Simulation summary

Task: estimate the HISS result for MnNbSe₃ (space group P2₁/m, #11) (on the lattice of MnVSe3).
Answer: total magnetic moment per atom 0.00 μB per atom

Q: What does WC give for CoNi₂Zn (space group P4/mmm, #123)?
A: The total magnetic moment per atom is 0.63 μB per atom.

Task: estimate the r²SCAN result for CrN (space group I4/mmm) (-1% biaxial strain in the (110) plane).
Answer: total magnetic moment per atom 0.00 μB per atom

Q: What does PBEsol+SOC give for CrFe₃ (space group Pm3̄n, #223) (remark: doubtful)?
A: The total magnetic moment per atom is 1.37 μB per atom.

Q: What does WC give for hcp Co?
A: The total magnetic moment per atom is 1.55 μB per atom.
Experiment gives Co (P63/mmc) a saturation moment per atom of 1.72 μB (from saturation magnetisation).

Q: What does HSE give for Ag₂MnGaSe₄ (space group Fmm2, #42)?
A: The total magnetic moment per atom is 0.50 μB per atom.

Task: estimate the WC result for Ag₂Cu₂O₃ (space group I4₁/amd, #141) (remark: doubtful).
Answer: total magnetic moment per atom 0.00 μB per atom

Q: What does DFT-LDA give for FeMnSe₃ (space group P2₁/m, #11)?
A: The total magnetic moment per atom is 0.70 μB per atom.

Q: What does PBEsol+SOC give for Ce2MoO6 (space group I-42m)?
A: The total magnetic moment per atom is 0.21 μB per atom.

Q: What does optB86b-vdW give for CrPtPd₆ (space group P4/mmm, #123)?
A: The total magnetic moment per atom is 0.27 μB per atom.

Task: estimate the r²SCAN result for CsCrAs₂S₇ (space group C2, #5) (on the lattice of CsCrP2S7).
Answer: total magnetic moment per atom 0.27 μB per atom

Q: What does HSE give for Mn2SiGe (space group P21)?
A: The total magnetic moment per atom is 1.21 μB per atom.
In the lab, MnSi0.5Ge0.5 (alloy, B20 cubic chiral, P213) shows a saturation moment per atom of 0.5 μB (high-field magnetization).